Formula & Space group & Case & Method & Remark & Result & measured \\
\hline
Al4PAs3 & Pmm2 & - & PET-MAD-S 1.6 (machine-learned potential) & without LO-TO splitting & highest phonon wavenumber at q = 0 (without LO–TO splitting) 412 1/cm & - \\
ordered Si$_{0.5}$Ge$_{0.5}$C$_7$ & No. 44 & +3% biaxial strain in the (001) plane & GFN1-xTB (tight binding) & - & cell volume per atom 7.4 Å^3/atom & - \\
Si3C2Ge & Cm & +0.75% biaxial strain in the (001) plane & r²SCAN & - & largest Si–ligand distance in the first coordination shell 1.996 angstrom; perpendicular strain ε$_⊥$ along the (001) normal -0.512 % & - \\
FeCoNi$_6$ & No. 166 & - & PBEsol & - & mass per unit volume 9.132 g/cm3; average nearest-neighbor distance 2.392 angstrom; length of lattice vector a 3.916 angstrom; length of lattice vector c 19.18 angstrom; ⟨d$_{NN}$⟩ (Fe site, 8-fold coordination) 2.397 angstrom & - \\
AuInSeTe & No. 160 & - & rVV10 & - & N(E) within ~0.2 eV of E$_F$ 0.259 states/eV per atom; average Fermi velocity 4.275 10⁵ m/s & - \\
ordered Ga$_{0.5}$Al$_{0.5}$As$_{0.25}$Sb$_{0.75}$ & No. 115 & - & PBEsol & - & cell volume per atom 27.5 Å^3/atom & - \\
FeCo2Pd & P4mm & +3.6% biaxial strain in the (110) plane & PBEsol & - & N(E) within ~0.2 eV of E$_F$ 0.881 states/eV per atom; average Fermi velocity 3.308 10⁵ m/s; DOS spin polarization near E$_F$ -61.81 %; largest local magnetic moment (spin contribution) 2.855 Bohr magnetons & - \\
hcp Cd & P63/mmc & - & PET-OMat-S (machine-learned potential) & - & cell volume per atom 22.7 Å^3/atom & volume 21.59 Å³/atom (diffraction) \\
CsCuCl3 & C2221 & +1% biaxial strain in the (001) plane & PBEsol & - & cell volume per atom 26.1 Å^3/atom & unstrained CsCuCl3 (P6122): volume 26.94 Å³/atom (diffraction) \\
KNbO3 & Amm2 & started as Pm & PBEsol & - & cell volume per atom 12.8 Å^3/atom & volume 12.94 Å³/atom (diffraction) \\
SnMgO$_2$ & No. 129 & - & PBE+D3(BJ) & - & computed energy gap 1.50 eV & - \\
Y$_3$Sc$_2$AlN$_6$ & No. 156 & - & r²SCAN & - & average electron effective mass 0.27 m₀ & - \\
gallium nitride & - & - & PBE & - & softest optical mode frequency at q = 0 (negative if unstable) 137.4 1/cm; mean electronic dielectric constant ε$_∞$ 5.991; static refractive index n(0) averaged over directions 2.448 & electronic permittivity 5.4 (wurtzite), refractive index 2.33 (wurtzite, visible range) \\
Sr$_2$ScTaO$_6$ & No. 123 & - & PBE & - & mass per unit volume 6.045 g/cm3; average nearest-neighbor distance 2.150 angstrom; length of lattice vector a 4.071 angstrom; length of lattice vector c 8.239 angstrom; ⟨d$_{NN}$⟩ (Sc site, 6-fold coordination) 2.078 angstrom & - \\
CsRbLi$_4$Cl$_6$ & No. 12 & - & SevenNet-l3i5 (machine-learned potential) & - & cell volume per atom 24.6 Å^3/atom & - \\
Cu2ZnSnS3Se & P1 & P1 order with 50% unlike pairs & r²SCAN & - & length of lattice vector a 5.479 angstrom; lattice parameter b 5.484 angstrom; length of lattice vector c 6.710 angstrom; mass per unit volume 4.903 g/cm3; average nearest-neighbor distance 2.335 angstrom & - \\
Sc$_2$YAlN$_4$ & No. 8 & - & PBEsol & - & hole eff. mass (directional harmonic avg.) 0.468 m₀; G$_{Hill}$ 122.2 GPa; modulus of elasticity (Hill average) 300.0 GPa & - \\
lutetium monosulfide & No. 216 & - & PBEsol & - & heat of formation -1.53 eV atom⁻¹ & LuS (Fm-3m): formation enthalpy -416.6 kJ/mol (powder, 298 K, Knudsen effusion mass spectrometry with Gibbs-Duhem integration) \\
YGe$_2$InTe$_5$ & No. 156 & -1% biaxial strain in the (0001) plane & rev-vdW-DF2 & - & length of lattice vector a 4.232 angstrom; length of lattice vector c 17.26 angstrom; mass per unit volume 6.122 g/cm3; average nearest-neighbor distance 2.945 angstrom; minimum first-shell distance around Te 2.865 angstrom; largest Te–ligand distance in the first coordination shell 3.221 angstrom & - \\
AlB2N3 & Cmc21 & -1.6% biaxial strain in the (010) plane & PBE & - & cell volume per atom 7.2 Å^3/atom & - \\
Sn3GeSi2N8 & Pm & -2% biaxial strain in the (001) plane & PBE & - & cell volume per atom 13.7 Å^3/atom & - \\
rhombohedral AgBiSe2 & R-3m & +3.6% uniaxial strain along [11-20] & PBEsol & - & length of lattice vector a 4.143 angstrom; length of lattice vector c 18.93 angstrom; mass per unit volume 8.228 g/cm3; average nearest-neighbor distance 2.815 angstrom; minimum first-shell distance around Se 2.772 angstrom; largest Se–ligand distance in the first coordination shell 2.967 angstrom & unstrained AgBiSe2 (R-3m): a = 4.165, c = 19.793 Å (diffraction); unstrained AgBiSe2 (room-temperature phase, hexagonal, P-3m1): density 7.94 g/cm³ (298 K, X-ray) \\
InAlO$_3$ & No. 155 & -2.25% biaxial strain in the (11-20) plane & PBE+D3(BJ) & - & computed energy gap 2.37 eV & - \\
HgSbTe2 & P-6m2 & - & r²SCAN & doubtful & N(E) within ~0.2 eV of E$_F$ 0.710 states/eV per atom; average Fermi velocity 3.549 10⁵ m/s & - \\